Al4Se3S (P3m1, trigonal)
functional: PBE+D3(BJ)
calculated lowest direct band-gap energy E_dir: 2.189 eV

cubic perovskite calcium stannate
functional: PBE0@PBE
calculated lowest direct band-gap energy E_dir: 5.230 eV

zinc-blende GaAs (F-43m), -1% uniaxial strain along [111]
functional: vdW-DF-cx
calculated lowest direct band-gap energy E_dir: 0.230 eV
measured: unstrained GaAs (zincblende, F-43m): band gap = 1.42 eV (300 K, spectroscopic ellipsometry)

Ga2BP3 (Imm2, orthorhombic), -1.5% isotropic strain within the (001) plane
functional: RPBE
calculated lowest direct band-gap energy E_dir: 1.167 eV

CsInOS (Pmm2, orthorhombic)
functional: HSE06@PBE
calculated lowest direct band-gap energy E_dir: 1.418 eV

Y4PO4Cl (C2/m, monoclinic)
functional: r²SCAN
calculated lowest direct band-gap energy E_dir: 1.081 eV

CdSnSi2O7 (C2, monoclinic)
functional: GW (G₀W₀@PBEsol)
calculated lowest direct band-gap energy E_dir: 4.874 eV

tungsten molybdenum silicide WMoSi4 (P2, monoclinic), (001) in-plane biaxial strain of +3%, no out-of-plane cell relaxation
functional: HSE06
calculated lowest direct band-gap energy E_dir: 0.878 eV

WSSe, two-dimensional structure, both in-plane lattice constants changed by +0.75%
functional: HSE06
calculated lowest direct band-gap energy E_dir: 2.230 eV

bismoclite (bismuth oxychloride) (P4/nmm, tetragonal)
functional: HSE06@PBE
calculated lowest direct band-gap energy E_dir: 4.194 eV
measured: smallest direct gap = 3.5 eV (298 K, optical absorption)

bismuth sulfide (Bi2S3), two-dimensional structure, both in-plane lattice constants changed by +1%
functional: SCAN
calculated lowest direct band-gap energy E_dir: 1.671 eV

barium strontium zirconium oxide BaSrZr2O6 (Cmmm, orthorhombic)
functional: HSE06@PBE
calculated lowest direct band-gap energy E_dir: 5.285 eV

lead aluminum hafnium oxide PbAl2HfO6 (I-42m, tetragonal), 20 GPa
functional: HSE06@PBE
calculated lowest direct band-gap energy E_dir: 4.232 eV

Janus SnSSe
functional: GW (G₀W₀@LDA)
calculated lowest direct band-gap energy E_dir: 1.655 eV

lithium platinum hydride Li2PtH4 (I4/mmm, tetragonal)
functional: HSE06
calculated lowest direct band-gap energy E_dir: 3.283 eV

thortveitite-type yttrium disilicate
functional: HSE06@PBE
calculated lowest direct band-gap energy E_dir: 6.572 eV

silicon diselenide (SiSe2) (Ibam, orthorhombic), +0.75% isotropic strain within the (100) plane
functional: HSE06@PBE
calculated lowest direct band-gap energy E_dir: 2.749 eV

strontium aluminum bismuth oxide Sr2AlBiO6 (Fm-3m, cubic), 6 GPa
functional: HSE06@PBE
calculated lowest direct band-gap energy E_dir: 2.329 eV

Sn2S3Se (P3m1)
functional: PBE+D3(BJ)
calculated lowest direct band-gap energy E_dir: 0.967 eV

ZnAl6SiN8 (Pm, monoclinic)
functional: PBEsol+D3(BJ)
calculated lowest direct band-gap energy E_dir: 3.746 eV

Mg2SSe (P4/mmm, tetragonal), +1.5% [110] uniaxial strain, lateral dimensions fixed
functional: GW (G₀W₀@PBE)
calculated lowest direct band-gap energy E_dir: 3.492 eV

Si2GeO6 (C222, orthorhombic), -1.6% isotropic strain within the (001) plane
functional: HSE06@PBE
calculated lowest direct band-gap energy E_dir: 6.590 eV

titanium germanide TiGe (F-43m, cubic), at the lattice parameters of SnGe
functional: HSE06
calculated lowest direct band-gap energy E_dir: 0.940 eV

In2PAs (P-4m2)
functional: PBE0
calculated lowest direct band-gap energy E_dir: 1.433 eV